Crystal	Space group	Case	Theory	Remark	Result	expt.
C40 MoSi2	-	+1.8% [1-100]/[0001] shear strain	r2SCAN	-	energy relative to the unstrained cell 2.104 meV/atom; shear stress 2.816 GPa	-
tetragonal Ge1 O4 Zr1	I41/a, No. 88	(001) in-plane biaxial strain of -1.5%	r2SCAN	without LO-TO splitting	highest zone-center phonon frequency 818 cm⁻¹	unstrained Ge1 O4 Zr1 (I41/a): highest zone-centre phonon = 802 cm⁻¹ (powder, Raman spectroscopy)